Calculated properties

| Compound | Space group | Case | Functional | Remark | Result | expt. |
|---|---|---|---|---|---|---|
| Pd6FeTa | P4/mmm, tetragonal | (100) face | DFT (r2SCAN) | - | surface energy per unit area 1.9 J/m^2 | - |
| Bi16Al31ZrSb16 | C2, monoclinic | - | r2SCAN+rVV10 | the magnetic order is undecided | largest atomic magnetic moment 0.55 Bohr magnetons; μ_0M_s 0.01 T; E(lowest non-FM order) − E(FM) 0.0 meV per magnetic atom | - |
| Mn2Tl2O7 | Fd-3m, cubic | - | hybrid DFT (HSE06) | - | largest atomic magnetic moment 2.68 Bohr magnetons; μ_0M_s 0.58 T; E(lowest non-FM order) − E(FM) 18 meV per magnetic atom | ordered moment = 2.91 μB (for Mn, neutron diffraction), saturation magnetisation = 0.4 T |
| Mo2MnTe4 | C2/m, monoclinic | - | r2SCAN+rVV10 | - | net spin moment 0.0 μB per atom | - |
| orthorhombic VCaO3 | Pnma, orthorhombic | Va_V^{0} defect | r2SCAN+U | - | change in total cell magnetization due to one vacancy 1 Bohr magnetons | - |
| Hf3As2 | Pnma, orthorhombic | - | DFT (r2SCAN) | - | V/N 19 Å³ per atom | - |
| Mg2HgCdS4 | I-42m | - | r2SCAN+rVV10 | no self-trapped carrier was found | self-trapping energy for holes 0.00 eV | - |
| In5As3Se3 | P31m | (21-30) surface | DFT (r2SCAN) | may be polar | surface energy per unit area 0.6 J/m^2 | - |
| TaLaN3 | P21/c, monoclinic | - | DFT (r2SCAN) | - | ε_∞ (r2SCAN) 10.16 | - |
| Pd8Si2P | C2/m, monoclinic | (201) face | RPBE | - | RPBE adsorption energy of H 0.00 eV; RPBE E_ad(OH) 0.16 eV; DFT-RPBE adsorption energy of atomic hydrogen minus that of OH -0.17 eV | - |
| Ga2FeMn3 | Cm, monoclinic | - | DFT (r2SCAN) | - | calculated density 7.27 g cm⁻³; energy above the lowest-energy combination of other phases 51 meV atom⁻¹; atomisation energy per atom 3.47 eV/atom; electronic DOS g(E_F) 0.64 per eV per atom | - |
| NpNa4Se5 | I4/m, tetragonal | - | DFT (r2SCAN) | - | V/N 25 Å³ per atom | - |